- Ga3AlO6 [Cm], -1.5% biaxial strain in the (001) plane: HSE06@PBE calculated electronic band gap 4.6 eV; vs observed: Al0.5Ga1.5O3 (alloy, monoclinic beta, C2/m): band gap 5.15 eV (film, XPS energy loss onset)
- tantalum tungsten nitride (TaWN2) [P3m1, trigonal], lattice parameters set to MoWN2 values: r²SCAN calculated electronic band gap 0.0 eV
- cadmium zinc telluride (CdZnTe2) [P-4m2, tetragonal], (110) plane strained biaxially by +2.4%: PBE0@PBE calculated electronic band gap 2.2 eV
- niobium molybdenum oxide (Nb2Mo2O11) [R-3m, rhombohedral], lattice parameters set to V2Mo2O11 values: HSEsol calculated electronic band gap 3.5 eV
- MgZnTe2 [P-4m2], +1% biaxial strain in the (001) plane: HSE06@PBE calculated electronic band gap 2.3 eV
- Al3AsP2 [P3m1, trigonal]: GW (G0W0@PBE) calculated electronic band gap 2.0 eV
- NaNbO6Sb2 [P4mm, tetragonal], at a pressure of 4 GPa: optB86b-vdW calculated electronic band gap 0.6 eV
- tin silicide (SnSi7) [I-42m, tetragonal]: HSE06@PBE calculated electronic band gap 1.0 eV
- Ag2CuBi intermetallic [Fm-3m, cubic], at a pressure of 8 GPa: PBE+D3(BJ) calculated electronic band gap 0.0 eV
- Hf2RuTiO8 [C222]: PW91 calculated electronic band gap 0.0 eV
- PdAg intermetallic [Pm, monoclinic]: PBEsol calculated electronic band gap 0.0 eV
- C5GeSi4 [R3m, rhombohedral], (0001) plane strained biaxially by +3%: LDA calculated electronic band gap 1.7 eV